Compound  Space group  Case  Method  Remark  Result  measured
AgCuAl2S4  I-42m  Co substituting for Al, 1 in 8  HSE06  -  calculated widest gap near the Fermi level 2.067 eV; calculated gap between filled and empty levels 0.000 eV; largest spin moment on one atom 2.552 μB  -
orthorhombic ordered ZnS₀.₂₅Se₀.₇₅  Amm2, #38  -  B3LYP  -  calculated widest gap near the Fermi level 2.761 eV; calculated gap between filled and empty levels 2.761 eV  -
monoclinic ZnAl₄GeN₆  Cm, #8  phosphorus replacing nitrogen (site 4 of 4), 1-in-18 replacement  r2SCAN  -  calculated widest gap near the Fermi level 2.697 eV; calculated gap between filled and empty levels 2.697 eV  -
CsAuCdSe2  C2/m  neutral Cd vacancy, 30-atom cell  PBEsol  doubtful: the moment doesn't fit the electron count, so bands are partly filled on this k-mesh  calculated widest gap near the Fermi level 1.659 eV; calculated gap between filled and empty levels 0.000 eV  -
alpha-lithium oxide  -  ruthenium replacing lithium, 1-in-32 replacement  r2SCAN  doubtful  calculated widest gap near the Fermi level 1.884 eV  undoped Li2O (Fm-3m): band gap = 8.0 eV (single crystal)
monoclinic Cu₃GaAl₂Se₆  C2, #5  sulfur replacing selenium (site 4 of 6), 1-in-12 replacement  HSE06  -  calculated widest gap near the Fermi level 1.990 eV; calculated gap between filled and empty levels 1.990 eV  -
Cu3Nb2O8  P-1  -  HSE06  not the ground state; doubtful  calculated widest gap near the Fermi level 2.872 eV  Cu3Nb2O8 (P-1): band gap = 2.5 eV (film, 145 nm, 295 K, UV-vis absorption edge)
wolframite-type indium vanadate  P2/c, #13  germanium replacing indium, 1-in-4 replacement  PBEsol  doubtful  calculated widest gap near the Fermi level 1.608 eV  -
chalcopyrite CuBSe₂  -  -  r2SCAN+rVV10  -  calculated widest gap near the Fermi level 1.658 eV; calculated gap between filled and empty levels 1.658 eV  -
orthorhombic ordered Mg₀.₅Zn₀.₅O  Pmm2, #25  silver replacing zinc (site 2 of 3), 1-in-8 replacement  DD-RSH-CAM  -  calculated widest gap near the Fermi level 1.877 eV; net spin moment of the cell 1 μB; largest spin moment on one atom 0.342 μB  Mg0.5Zn0.5O (alloy): band gap = 4.5 eV (film)
monoclinic ordered In₀.₆Al₀.₄Sb  Cm, #8  neutral indium-on-aluminum antisite defect (site 1 of 2), periodic cell with 30 atoms  PBE0  -  calculated widest gap near the Fermi level 1.531 eV; calculated gap between filled and empty levels 1.531 eV  -
double perovskite Sr₂InSbO₆  -  neutral vacancy on the indium sublattice, periodic cell with 40 atoms  HSE06  -  calculated widest gap near the Fermi level 2.478 eV; calculated gap between filled and empty levels 0.170 eV; net spin moment of the cell 3 μB; largest spin moment on one atom 0.573 μB  Sr2InSbO6 (P21/c): optical gap = 4.0 eV (roughly, leaving aside a weak absorption at lower energies, at room temperature, by diffuse reflectance, on a powder)
triclinic KSO₄  P1̄, #2  phosphorus replacing oxygen (site 4 of 4), 1-in-16 replacement  DD-r2SCANH  -  calculated widest gap near the Fermi level 5.710 eV; calculated gap between filled and empty levels 5.710 eV; net spin moment of the cell 1 μB; largest spin moment on one atom 0.386 μB  -
triclinic SrMoN₃  P1, #1  -  HSE06  -  calculated widest gap near the Fermi level 1.432 eV; calculated gap between filled and empty levels 1.432 eV  -
tetragonal AgZnPS₄  I4̄, #82  -  PBEsol+D3(BJ)  -  calculated widest gap near the Fermi level 2.237 eV; calculated gap between filled and empty levels 2.237 eV  AgZnPS4 (Pna21): band gap = 2.76 eV (powder, optical gap)
Ga5BAs6  P1  Si substituting for As (site 5 of 6), 1 in 24  HSE06  -  calculated widest gap near the Fermi level 1.009 eV; calculated gap between filled and empty levels 0.000 eV  -
wurtzite silicon carbide  -  -  DSH  -  calculated widest gap near the Fermi level 3.481 eV; calculated gap between filled and empty levels 3.481 eV  band gap = 3.33 eV (2H, indirect)
ordered Zr₀.₅Ti₀.₅I₂  -  vanadium replacing zirconium in a sheet, 1-in-6 replacement  HISS  -  calculated widest gap near the Fermi level 1.207 eV; calculated gap between filled and empty levels 1.207 eV; net spin moment of the cell 3 μB; largest spin moment on one atom 2.700 μB  -
SrLaFeSnO6  Pc  neutral O vacancy (site 4 of 6), 40-atom cell  r2SCAN  not the ground state  calculated widest gap near the Fermi level 0.824 eV; calculated gap between filled and empty levels 0.824 eV  -
triclinic Mg₂Cd₄Hg₂AsTe₇  P1, #1  closely spaced impurity pair  HSE06  -  calculated widest gap near the Fermi level 1.340 eV; calculated gap between filled and empty levels 0.000 eV  -
tetragonal Rb₃PtH₅  P4/mbm, #127  -  r2SCAN  -  calculated widest gap near the Fermi level 3.026 eV; calculated gap between filled and empty levels 3.026 eV  -
rhombohedral IGZO  R3m, #160  hydrogen replacing gallium, 1-in-4 replacement  HSE06  -  calculated widest gap near the Fermi level 2.201 eV; calculated gap between filled and empty levels 0.000 eV; net spin moment of the cell 2 μB; largest spin moment on one atom 0.244 μB  undoped InGaZnO4 (R-3m): band gap = 3.5 eV (single crystal)
MgGaAlO4  C2/m  neutral O vacancy (next to 3 Ga and 2 Mg), 42-atom cell  PBEsol  -  calculated widest gap near the Fermi level 2.863 eV; calculated gap between filled and empty levels 2.863 eV  -
monoclinic InAlPSb  Cc, #9  -  AM05  -  calculated widest gap near the Fermi level 0.920 eV; calculated gap between filled and empty levels 0.920 eV  -